SiGe (space group Imm2)
functional: PBEsol
cell length a: 3.929 angstrom
lattice parameter b: 3.935 angstrom
lattice parameter c: 16.65 angstrom
crystal density: 3.899 g cm⁻³
average nearest-neighbor distance: 2.393 angstrom
shortest interatomic distance involving Si: 2.369 angstrom

VSSe, 2D sheet
functional: HSE06
electron affinity (EA): 5.5 eV

GaInO3 (space group R3c), -1.5% biaxial strain in the (0001) plane
functional: HSE06@PBE
computed minimum vertical band gap: 3.144 eV
experimental value: unstrained GaInO3 (β-Ga2O3 type, C2/m): band gap = 3.3 eV (approximate)

CsLaNb2O7 (space group P4/mmm, #123)
functional: PBEsol
cell length a: 3.879 angstrom
lattice parameter c: 11.25 angstrom
crystal density: 5.590 g cm⁻³
average nearest-neighbor distance: 2.099 angstrom
minimum first-shell coordination distance d_min of La: 2.667 angstrom
longest La–X distance (X = first-shell neighbor): 2.743 angstrom
experimental value: a = 3.908, c = 11.16 Å (296 K, diffraction)